First-principles data

r2SCAN run on Ni2Pt (space group Immm) finished: ΔHf = -0.1 eV per atom
r2SCAN run on NaCrTiO4 (space group P21/m, #11), (001) facet finished: surface energy = 0.6 J/m^2
r2SCAN run on CsRh3O6 (space group C2/m, #12), (001) facet finished: workfunction = 2.6 eV
r2SCAN+rVV10 run on Tl2CuVSe4 (space group C2, #5), (001) facet finished: ionization potential (IP) = 4.7 eV
r2SCAN run on InZrN2 (space group R-3m, #166) finished: net spin moment = 0.0 Bohr magnetons per atom
r2SCAN run on TiCoGe (space group F-43m, #216) (remark: the magnetic order is undecided) finished: net spin moment = 0.3 Bohr magnetons per atom
G0W0@r2SCAN run on Ca2AuO2Cl (space group R-3m, #166), start: r²SCAN finished: lowest direct QP gap from one-shot GW starting from r2SCAN = 4.91 eV, difference between the direct and fundamental band gaps (G0W0 from r2SCAN) = 0.02 eV
r2SCAN run on MgBe2P2 (space group P-3m1) finished: ΔHf = -0.6 eV per atom
r2SCAN run on WO3 (space group R3c, #161) finished: bulk modulus B0 = 40 GPa; vs experimental value: WO3 (P21/c): bulk modulus 27 GPa
r2SCAN run on Bi2TeO6 (space group P321, #150) finished: volumetric mass density = 7.88 g cm⁻³, E_hull (compound itself excluded from the hull) = -20 meV/atom, E_coh = 3.91 eV per atom
r2SCAN+rVV10 run on BiIn3Te4 (space group I4/mmm, #139) finished: equilibrium crystal shape (ECS) elongation = 1, Wulff shape flatness = 1, percentage of total facet area from the dominant form in the equilibrium morphology = 33 %, area-averaged γ of the equilibrium crystal shape (ECS) = 0.40 J/m^2, E_f of a 5 nm nanoparticle = -0.225 eV per atom, equilibrium crystal shape (ECS) sphericity Ψ = 0.96
r2SCANh run on CuZn23Mo7TcN32 (space group Cm) finished: ΔHf = -0.3 eV per atom
r2SCAN+U+rVV10 run on TiSiP2TeO12 (space group P-1, #2) finished: net spin moment = 0.0 Bohr magnetons per atom
r2SCAN run on Ti2TaGa2C2 (space group P-3m1) finished: elastic shear modulus = 74.3 GPa, Young modulus = 192 GPa
r2SCAN run on Bi12ZrO20 (space group I23, #197) finished: ΔHf = -1.5 eV per atom
r2SCAN run on Na9Ir8O24 (space group P-1, #2) (remark: the magnetic order is undecided) finished: net spin moment = 0.1 Bohr magnetons per atom
HSE06+D3 run on MgAl2Te4 (space group R-3m, #166) finished: calculated bandgap energy = 1.4 eV
r2SCAN+rVV10 run on Li2Ba2AgAsTe2 (space group P3m1, #156), neutral vacant Te site, tellurium chemical potential at its upper limit finished: formation energy E_f = 4.1 eV
PBEsol ΔSCF, scaled to measurement run on Ba8ZnB6N12 (space group Fd-3m, #227) (remark: in a strongly distorted host) finished: estimated E_abs (Ce³⁺, lowest 4f→5d) = 2.60 eV
r2SCAN+D4 run on Sb2Se3 (space group P21/c, #14) finished: net spin moment = 0.0 Bohr magnetons per atom
HSE06 run on Gd2GeO5 (space group P21/c, #14) finished: calculated bandgap energy = 5.6 eV
r2SCANh run on Bi12AuIn19O48 (space group P1, #1) finished: cell volume per atom = 15 Å^3/atom
r2SCAN run on Ba2Ti3O8 (space group Cmmm, #65), (151) facet finished: surface energy = 1.0 J/m^2
r2SCAN+rVV10 run on CuCl2 (space group Pnnm, #58), (110) facet finished: E_vac − E_VBM (semilocal DFT) = 7.35 eV, semi-local DFT electron affinity (EA) = 6.25 eV
r2SCAN+U+rVV10 run on CoCr3Cl12 (space group P2, #3) (remark: the magnetic order is undecided) finished: net spin moment = 0.6 Bohr magnetons per atom
r2SCAN run on CaB4O7 (space group Pnma) finished: net spin moment = 0.0 Bohr magnetons per atom
r2SCAN run on Tl2Sc4N3 (space group P-3m1) finished: volumetric mass density = 7.50 g cm⁻³, E_hull (compound itself excluded from the hull) = 73 meV/atom, E_coh = 5.32 eV per atom, density of states at the Fermi level = 0.39 per eV per atom
HSE06+D3 run on HgCdZn(SH)S2Cl (space group P21/m, #11) finished: ΔHf = -0.6 eV per atom
r2SCAN+rVV10 run on AcAt3 (space group P63/m, #176) finished: volumetric mass density = 7.87 g cm⁻³, E_hull (compound itself excluded from the hull) = -254 meV/atom
the study of doping limits (r2SCAN+rVV10, against HSE06's band edges) run on Ag2HgSnTe4 (space group I-42m, #121) finished: n-type pinning energy below the CBM = -0.11 eV, lowest Fermi level attainable by p-type doping, referenced to the VBM = 0.11 eV
HSE06 run on GaAlTe3 (space group Cm, #8) finished: net spin moment = 0.0 Bohr magnetons per atom
r2SCAN run on LuHgHf2N2 (space group P63/mmc, #194) finished: volumetric mass density = 13.67 g cm⁻³, E_hull (compound itself excluded from the hull) = 63 meV/atom, E_coh = 5.90 eV per atom, density of states at the Fermi level = 0.31 per eV per atom